DFT results

CuInSSe in I2₁2₁2₁, No. 24 / r²SCANh / calculated bandgap 0.90 eV; vs experiment: CuInSSe (alloy, I-42d): band gap 1.2 eV
Lu₂Se₃ in Fddd, No. 70 / DFT-HSE06 / calculated bandgap 2.07 eV
ZnIn2O4 in P4122 / DFT-HSE06 / calculated bandgap 2.33 eV
AgAsGa₂Se₂ in I4̄m2, No. 119 / DFT-HSE06 / calculated bandgap 0.92 eV
C₃N₆Y₂ in R3̄c, No. 167 / DFT-HSE06 / calculated bandgap 5.23 eV
Sr2CaMoO6 in P21/c / DFT-HSE06 / calculated bandgap 3.79 eV; vs experiment: band gap 2.7 eV (powder, diffuse reflectance)
Fe₂GeRh₅ in Pbam, No. 55 / DFT-r2SCAN / calculated bandgap 0.00 eV
Ga₁₅O₃₂ScZn₈ in R3̄m, No. 166 / r²SCANh / calculated bandgap 4.24 eV